cubic K3TeF [#221] by r2SCAN → lattice parameter a 5.256 Å, crystallographic density Dx 3.018 g/cm3, mean nearest-neighbor separation 2.846 Å, average distance between K and its 2 nearest neighbours 2.628 Å; vs measured: a = 5.255 Å (powder X-ray diffraction)
triclinic Ba2LaRuO6 [#2], under 4 GPa pressure by HSE06 (remark: not the ground state) → lattice parameter a 5.944 Å, lattice parameter b 5.945 Å, unit cell dimension c 5.981 Å, crystallographic density Dx 6.719 g/cm3, mean nearest-neighbor separation 2.129 Å, shortest O–X distance (X in the first shell) 1.936 Å
monoclinic NaLiH4O2BrI [#6] by r2SCAN → lattice parameter a 5.463 Å, lattice parameter b 4.343 Å, unit cell dimension c 6.673 Å, crystallographic density Dx 2.861 g/cm3, mean nearest-neighbor separation 1.528 Å, conventional-cell β 90.24 °
hexagonal NaGeSb [#186] by r2SCAN → lattice parameter a 4.048 Å, unit cell dimension c 11.78 Å, crystallographic density Dx 4.319 g/cm3, mean nearest-neighbor separation 2.853 Å, shortest Ge–X distance (X in the first shell) 2.702 Å, distance from germanium to the furthest atom in its first coordination sphere 2.702 Å
tetragonal Cu2AlBSe4 [#82], +3% [001] uniaxial strain by HSE06 → lattice parameter a 5.406 Å, unit cell dimension c 10.71 Å, crystallographic density Dx 5.103 g/cm3, mean nearest-neighbor separation 2.213 Å, shortest Al–X distance (X in the first shell) 2.411 Å, distance from aluminum to the furthest atom in its first coordination sphere 2.411 Å
tetragonal Rb2CuF5 [#123] by r2SCAN (remark: not the ground state) → lattice parameter a 6.154 Å, unit cell dimension c 3.872 Å, crystallographic density Dx 3.731 g/cm3, mean nearest-neighbor separation 2.147 Å
orthorhombic Si3CSn2 [#44] by r2SCAN → lattice parameter a 3.895 Å, lattice parameter b 3.770 Å, unit cell dimension c 16.87 Å, crystallographic density Dx 4.475 g/cm3, mean nearest-neighbor separation 2.277 Å, average distance between C and its 4 nearest neighbours 2.191 Å
tetragonal Y5In [#123] by r2SCAN → lattice parameter a 3.614 Å, unit cell dimension c 14.36 Å, crystallographic density Dx 4.954 g/cm3, mean nearest-neighbor separation 3.441 Å, average distance between In and its 8 nearest neighbours 3.271 Å
rhombohedral ordered GaP0.6Sb0.4 [#160], +3% equibiaxial strain in (11-20) by r2SCAN → lattice parameter a 4.128 Å, unit cell dimension c 51.19 Å, crystallographic density Dx 4.622 g/cm3, mean nearest-neighbor separation 2.466 Å, shortest P–X distance (X in the first shell) 2.396 Å, distance from phosphorus to the furthest atom in its first coordination sphere 2.517 Å
Li2Tl2STe3 [C2] by HSE06 → lattice parameter a 13.86 Å, lattice parameter b 6.389 Å, unit cell dimension c 6.231 Å, crystallographic density Dx 5.584 g/cm3, mean nearest-neighbor separation 2.594 Å, conventional-cell β 115.5 °
AlB2-type ScZn2 by r2SCAN → lattice parameter a 4.307 Å, unit cell dimension c 3.193 Å, crystallographic density Dx 5.688 g/cm3, mean nearest-neighbor separation 2.643 Å
rhombohedral Ba2Ni2In [#166] by PBEsol → lattice parameter a 4.429 Å, unit cell dimension c 28.46 Å, crystallographic density Dx 5.223 g/cm3, mean nearest-neighbor separation 2.704 Å, shortest Ni–X distance (X in the first shell) 2.587 Å, distance from nickel to the furthest atom in its first coordination sphere 2.880 Å
A15 trivanadium silicide [#223] by r2SCAN → lattice parameter a 4.678 Å, crystallographic density Dx 5.869 g/cm3, mean nearest-neighbor separation 2.408 Å, shortest Si–X distance (X in the first shell) 2.615 Å, distance from silicon to the furthest atom in its first coordination sphere 2.615 Å; vs measured: a = 4.724 Å (A15 cubic, 300 K, powder XRD), density = 5.67 g/cm³ (X-ray)
tetragonal PdAuIn2 [#123], under 5 GPa pressure by r2SCAN → lattice parameter a 3.298 Å, crystallographic density Dx 12.34 g/cm3, mean nearest-neighbor separation 2.834 Å, shortest Pd–X distance (X in the first shell) 2.812 Å, distance from palladium to the furthest atom in its first coordination sphere 2.812 Å, ΔV/V -4.178 %
monoclinic LaIn2BiTe4 [#10], +2.4% equibiaxial strain in (001) by r2SCAN → lattice parameter a 8.164 Å, lattice parameter b 4.701 Å, unit cell dimension c 8.090 Å, crystallographic density Dx 6.174 g/cm3, mean nearest-neighbor separation 3.269 Å, shortest Te–X distance (X in the first shell) 3.220 Å
Sr3Ca3Pt3Ag2Au [C2], +2.4% biaxial strain in the (100) plane by r2SCAN → lattice parameter a 9.848 Å, lattice parameter b 11.46 Å, unit cell dimension c 6.286 Å, crystallographic density Dx 7.050 g/cm3, mean nearest-neighbor separation 2.959 Å, shortest Ag–X distance (X in the first shell) 2.802 Å